Computed values

According to GW (G₀W₀@PBE), trigonal Sc$_{2}$Ge$_{2}$Te$_{5}$ (P-3m1) has a calculated electronic band gap of 1.03 eV. At the DFT-PBEsol level, trigonal ZrTi$_{2}$N$_{3}$ (P-3m1) (ε_[0001] = +1.5%, uniaxial) shows a calculated electronic band gap of 0.00 eV. At the rev-vdW-DF2 level, hexagonal ordered Ge$_{0.75}$Si$_{0.25}$ (P-6m2) (ε_[0001] = -1%, uniaxial) shows a calculated electronic band gap of 0.00 eV. According to GW (G₀W₀@PBE), vacancy-ordered double perovskite cesium hexachloroplatinate (Fm-3m) (ε_[111] = +1%, uniaxial) has a calculated electronic band gap of 4.39 eV. As measured, unstrained Cs2PtCl6 (Fm-3m) has an optical gap of 2.16 eV (powder). According to HSEsol, orthorhombic ordered Sn$_{0.5}$Si$_{0.25}$Ge$_{0.25}$O$_{2}$ (Pmmm) has a calculated electronic band gap of 2.80 eV. According to PBE+SOC, orthorhombic ordered Si$_{0.1}$Ge$_{0.9}$ (Imm2) has a calculated electronic band gap of 0.17 eV. According to hybrid DFT (HSE06), monoclinic NaCrSe$_{2}$ (C2/m) (P = 1 GPa) (remark: not the ground state) has a calculated electronic band gap of 1.35 eV. At the DFT (LDA) level, rhombohedral As$_{2}$Se$_{3}$ (arsenic triselenide) (R-3m) (remark: doubtful: the gap is so narrow that the bands may be crossed or inverted) shows a calculated electronic band gap of 0.10 eV. In experiments on As2Se3 (P21/c), the band gap is 1.99 eV (an indirect gap, at 10 K, by electroabsorption, on a single crystal). At the DFT (r2SCAN) level, trigonal ordered In$_{0.75}$Ga$_{0.25}$Te$_{0.5}$S$_{0.5}$ (P3m1) (+1.5% biaxial strain in (0001), no Poisson relaxation) shows a calculated electronic band gap of 0.73 eV. At the PBE+D3(BJ) level, monoclinic NbWN2Cl2 (Cm) (+2.4% (100) biaxial strain) shows a calculated electronic band gap of 0.00 eV. According to PBE0, InN (indium nitride) (+1% equibiaxial strain in (0001)) (remark: doubtful: the step to a band edge, which was taken from another method's bands, may not hold here) has a calculated electronic band gap of 1.36 eV. As measured, unstrained InN (P63mc) has a band gap of 0.7 eV (300 K, direct). At the DFT-PBEsol level, HfZrN2 (P-6m2) (on the lattice of HfNbN2) shows a calculated electronic band gap of 0.00 eV. At the HSE06@PBE level, alpha-gallium oxide (R-3c) (P = 3 GPa) shows a calculated electronic band gap of 4.61 eV. In the lab, Ga2O3 (α, corundum, R-3c) at ambient pressure shows a band gap of 5.1 eV. According to DFT (r2SCAN), AlB2-type VB2 (P6/mmm) (-2% biaxial strain in the (0001) plane) has a calculated electronic band gap of 0.00 eV. When unstrained VB2 (P6/mmm) is measured, the band gap is 0 eV (a metal, no gap). According to HSE06@PBE, orthorhombic GaAl$_{2}$Sb$_{3}$ (Imm2) has a calculated electronic band gap of 1.34 eV. According to hybrid DFT (HSE06), α-CsSnI3 (Pm-3m) (+1% uniaxial strain along [001]) has a calculated electronic band gap of 0.83 eV. At the DFT-PBE level, D022 MoAl$_{3}$ (ε_[110] = +1.6%, uniaxial) shows a calculated electronic band gap of 0.00 eV. When unstrained MoAl3 (phase not stated) is measured, the band gap is 0 eV (metallic, no gap). At the DFT (LDA) level, tetragonal RhNiAl$_{2}$ (P4/mmm) shows a calculated electronic band gap of 0.00 eV. At the DFT-PBE level, cubic NaCsGeCl$_{6}$ (F-43m) (-0.8% equibiaxial strain in (110)) shows a calculated electronic band gap of 1.56 eV. At the HSE06@PBE level, a sheet of GaTe (on the lattice of GaSe) shows a calculated electronic band gap of 1.31 eV. According to DFT-PBEsol, monoclinic TiTaNbC$_{3}$ (Pm) ([001], [100] shear strain component = +1.5%) has a calculated electronic band gap of 0.00 eV. At the DFT-PBEsol level, BaPbTi2O6 (Pmm2) (+0.8% biaxial strain in the (010) plane) shows a calculated electronic band gap of 2.00 eV. According to AM05, hexagonal MgSc$_{2}$C$_{2}$ (P-6m2) (+1% equibiaxial strain in (0001)) has a calculated electronic band gap of 0.16 eV. At the HSEsol level, cubic Mg$_{4}$TiN$_{4}$ (P-43m) (cell parameters taken from Mg$_{4}$ZrN$_{4}$) shows a calculated electronic band gap of 3.24 eV. According to PBE0@PBE, tetragonal Ca$_{4}$NSbBr$_{2}$ (I-4m2) (P = 4 GPa) has a calculated electronic band gap of 2.81 eV. According to GLLB-SC, monoclinic AsB$_{3}$O$_{6}$ (C2) has a calculated electronic band gap of 7.30 eV. At the DFT (LDA) level, trigonal WNbSSe$_{3}$ (P3m1) (cell parameters taken from WTiSSe$_{3}$) shows a calculated electronic band gap of 0.00 eV. At the PBE0@PBE level, a two-dimensional (2D) nanosheet of Ba$_{3}$SO$_{6}$ shows a calculated electronic band gap of 5.15 eV. According to DFT-PBEsol, cubic MnRhCd$_{2}$ (Fm-3m) (P = 6 GPa) has a calculated electronic band gap of 0.00 eV. At the DFT-PBEsol level, monoclinic AlB$_{2}$N$_{2}$Sb (Cm) (remark: doubtful: the gap is so narrow that the bands may be crossed or inverted) shows a calculated electronic band gap of 0.03 eV. At the DFT (r2SCAN) level, a sheet of SbAlSe2Te (on the lattice of SbScSe2Te) shows a calculated electronic band gap of 1.04 eV. At the r2SCANh level, KLaRu2O6 (Amm2) shows a calculated electronic band gap of 0.00 eV.